Simulation summary

Compound	Symmetry	System	Theory	Remark	Calculated bandgap [eV]	observed
lanthanum hafnate	Cmc2_1	-	r2SCAN	-	4.4	La2Hf2O7 (Fd-3m): band gap = 5.6 eV (film, photoconductivity)
Mg2Zn2S3Se	P3m1	+0.8% biaxial strain in the (0001) plane	PBEsol+D3(BJ)	-	1.8	-
InAlO3	R3c	-1% equibiaxial strain in (0001)	LDA	-	2.5	-
CsVBr3	P6_3/mmc	+1.5% equibiaxial strain in (10-10)	HSE06+D3(BJ)	not the ground state	3.2	-
Nb4AsP3	C2	+3% uniaxial strain along [010], other dimensions held	BLYP	-	0.0	-
wurtzite AlAs	P63mc	+3% biaxial strain in the (0001) plane	HSE06@PBE	-	1.7	unstrained AlAs (F-43m): band gap = 2.16 eV (approximate)
SiSe2	Ibam	-	GW (G0W0@PBE)	-	2.8	SiSe2 (phase not stated): band gap = 2.4 eV
ordered W0.5Mo0.5Se2	-	2D form, in-plane uniaxial ε = +0.75%, ⊥ shortest lattice translation	PBE	-	1.4	-
TaSn2S4Se2	P3m1	lattice parameters set to VSn2S4Se2 values	PBEsol	-	0.0	-
Li8NbO6	R-3	-	PBE	-	0.0	-
ZnSnSb2	P-4m2	-	HSE06	-	0.0	ZnSnSb2 (I-42d): band gap = 0.4 eV
In3AlP3As	P3m1	-0.75% strain applied along the [0001] axis	PBEsol	-	0.6	-
ScAlN2	R-3m	-	HSEsol+SOC	-	1.8	-
cubic hafnium(IV) nitride	-	-	RPBE	-	1.0	band gap = 2.05 eV (soft X-ray absorption and emission spectroscopy)
zirconia	Pca2_1	uniaxially strained by +2.4% along [100], zero transverse strain	r2SCAN	-	4.4	unstrained ZrO2 (phase not stated): band gap = 6.0 eV (298 K)
Sc2InBiO6	Cm	-	HSE06	-	3.5	-